Formula & Space group & Case & Functional & Remark & Result & expt. \\
\hline
In$_{2}$O$_{3}$ (indium sesquioxide) & Pbcn & (010) face, 11.2 Å film & vdW-DF-cx & doubtful: it includes the strain energy of another functional's geometry & surface energy 1.60 J/m² & - \\
In$_{2}$HfSiO$_{7}$ & Cm & - & DFT (PBEsol) & - & energy of mixing from In2Hf2O7 and In2Si2O7 in the C2/m structure 1.922 meV/atom & - \\
β-trisilicon tetranitride & - & Si-site Sb, 1 in 18 & DFT (PBE) & - & computed widest gap near the Fermi level 1.852 eV; computed gap between filled and empty levels 0.209 eV & undoped Si3N4 (amorphous): band gap = 5.0 eV (298 K) \\
TiCrCl$_{6}$ & C2 & ultrathin sheet, 1 layer & rev-vdW-DF2 & - & cleavage energy 0.20 J/m² & - \\
(11$\bar{2}$0) Si$_{2}$CGe surface & R3m & 6.8 Å film & PBE+D3(BJ) & doubtful: it includes the strain energy of another functional's geometry & surface energy 0.75 J/m² & - \\
SnBiSbTe$_{4}$ & R3m & ultrathin sheet, 1 layer & HSE06 hybrid DFT & doubtful & electron affinity 4.31 eV & - \\
TiNbCN & P-1 & neutral Ti vacancy, 32-atom cell, from the pure elements & r2SCAN meta-GGA & - & formation energy 4.32 eV & - \\
alpha-tungsten diphosphide & - & - & DFT (PBE) & - & formation energy -0.38 eV per atom & - \\
InCl (indium monochloride) & - & (001)-cut slab, about 9 Å thick & r2SCAN meta-GGA & - & ionization potential 5.24 eV & - \\
HfVTe$_{4}$ & P2/m & - & DFT-LDA & - & density of states within about 0.2 eV of the Fermi level 0.583 states/eV per atom; spin polarisation near the Fermi level 51.90 %; largest spin moment on one atom 1.176 μB & - \\
Mo4S5TeSe2 & Pm & - & r2SCAN meta-GGA & - & computed band gap 0.57 eV & - \\
ordered AgIn$_{0.5}$Ga$_{0.5}$Se$_{2}$ & I$\bar{4}$ & neutral antisite In on the Ag sublattice (site 2 of 2), 32-atom cell, from the pure elements & DFT (PBEsol) & - & formation energy 0.93 eV & - \\
Ti$_{2}$VSnS$_{4}$Se$_{4}$ & - & ultrathin sheet & DFT (PBEsol) & - & largest spin moment on one atom 1.000 μB & - \\
TaWN$_{2}$ & Pmm2 & N-site O (site 2 of 6), 16.7% O & PW91 & - & density of states within about 0.4 eV of the Fermi level 0.452 states/eV per atom & - \\
Ge$_{2}$Sb$_{2}$S$_{5}$ & P$\bar{3}$m1 & ultrathin sheet, 2 layers & HSE06@PBE & - & electron affinity 4.73 eV & - \\
LiSr$_{3}$SbO$_{6}$ & R$\bar{3}$c & - & PBE+U & - & computed widest gap near the Fermi level 3.091 eV; computed gap between filled and empty levels 3.091 eV & - \\
GaSe & P-6m2 & sheet, 3 layers & HSE06@PBE & - & computed band gap 1.95 eV & GaSe (monolayer, P-6m2): band gap = 3.5 eV (monolayer, film, scanning tunnelling spectroscopy) \\
WMo & - & (001) film, about 9 Å thick ({110} on the underlying cubic axes), with Ta for the outermost Mo & DFT (PBEsol) & - & work function 4.85 eV & - \\
PtCoO2 & R-3m & (11-20) surface, 7.0 Å film & PW91 & - & work function 4.44 eV & - \\
MgTe & P6422 & neutral Mg vacancy, 24-atom cell, Mg-rich & r2SCAN+D3(BJ) & doubtful: it includes the strain energy of another functional's geometry & formation energy 3.89 eV & - \\
C49 zirconium disilicide & - & - & DFT (PBEsol) & - & volume 16.3 Å³ per atom & volume = 16.71 Å³/atom (diffraction) \\
ScInGa$_{2}$O$_{6}$ & P$\bar{3}$m1 & - & DFT (PBEsol) & - & computed smallest direct gap 2.353 eV & - \\
chalcopyrite CuInS2 & I-42d & - & MACE-MPA-0 (machine-learned potential) & - & volume 21.9 Å³ per atom & volume = 21.20 Å³/atom (diffraction) \\
Y$_{3}$ScGaInN$_{6}$ & Cm & - & r2SCAN meta-GGA & doubtful: it includes the strain energy of another functional's geometry & energy of mixing from Y3Sc2InN6 and Y3Ga2InN6 in the Cm structure -4.312 meV/atom & - \\
GaAlAs2 & R3m & neutral As-on-Ga antisite (site 2 of 2), 32-atom cell, from the pure elements & rev-vdW-DF2 & doubtful: it includes the strain energy of another functional's geometry & formation energy 2.08 eV & - \\
SnSSe & - & neutral vacant Se site in a sheet, 36-atom cell & DFT (PBE) & - & work function 4.92 eV & - \\
LiCoAs & P4/nmm & neutral vacant Li site, 24-atom cell & DFT (PBEsol) & - & density of states within about 0.4 eV of the Fermi level 0.656 states/eV per atom & - \\
CoNiSi$_{4}$ & R$\bar{3}$m & Si-site In (10-fold site), 1 in 16 & MACE-MPA-0 (machine-learned potential) & - & substitution energy 1.58 eV & - \\
ordered Sn$_{0.25}$Si$_{0.75}$O$_{2}$ & Immm & Sn-site Bi, 1 in 4 & DFT (PBEsol) & - & net spin moment of the cell 0.926 μB; largest spin moment on one atom 0.135 μB & - \\
ordered InSe$_{0.5}$S$_{0.5}$ & R3m & ultrathin sheet, 3 layers & HSE06@PBE & doubtful & ionization potential 6.36 eV & - \\
SnPbGe6S3Se5 & - & sheet & DFT-LDA & doubtful & ionization potential 4.66 eV & - \\
KMgNiO$_{6}$I & P312 & - & PET-OMat-S (machine-learned potential) & - & volume 15.7 Å³ per atom & - \\